Formula; Symmetry; System; measured; Theory; Remark; Result
HfTi₂Si₃C₆; P31m; B substituting for C (next to 3 Si and 1 Ti), doped with 16.7% boron; -; DFT (PBE); doubtful; "net magnetic moment of the simulation cell (spin only) 0.180 μ_B; largest local magnetic moment (spin contribution) 0.036 μ_B"
(110)-oriented Ni₂GeSi surface; Pmm2; 6.9 Å thick; -; DFT (PBEsol); -; electron work function 4.66 eV
Mg6AgIn; P4/mmm; -; -; DFT (PBE); -; "density 3.537 g/cm3; average distance from each atom to its closest neighbor 3.074 angstrom; Ag–neighbour distance averaged over the 12 closest atoms 3.084 angstrom"
(0001)-oriented VAlO₃ surface; R3̄; 4.5 Å thick; -; DFT (PBEsol); -; "average distance from each atom to its closest neighbor 1.819 angstrom; z_max − z_min of the slab's atomic positions 3.209 angstrom; minimum distance between any two atoms 1.800 angstrom"
CdZnGeO4; Pmma; -; -; DFT (PBEsol); -; atomic volume 11.8 A^3/atom
Mg2SnSiN4; I-4; (100) surface, 4.7 Å film; -; DFT (PBE); -; E_vac − E_CBM 3.68 eV
AgCd; Pm-3m; (110) surface, 11.7 Å film; -; PW91; -; electron work function 4.30 eV
(100)-oriented Zn₅SeTe₄ surface; I4̄; 14.2 Å thick; -; DFT (PBEsol); -; specific surface energy 0.63 J m⁻²
(0001)-oriented hcp sodium surface; -; 12.4 Å thick; Na (Im-3m): work function = 2.75 eV (very pure sample); r2SCAN+D3(BJ); -; electron work function 3.02 eV
BeCd4Se2Te3; Cm; -; -; r2SCAN meta-GGA; -; atomic volume 29.8 A^3/atom
(001)-oriented B1 lithium chloride surface; -; 7.7 Å thick; -; DFT-LDA; -; E_vac − E_CBM 1.63 eV
zinc telluride; F4̄3m; -; band gap = 2.39 eV (2 K); DFT (PBE); -; "computed largest Eg near the Fermi energy 1.063 eV; computed energy separation between the highest filled and lowest empty states 1.063 eV"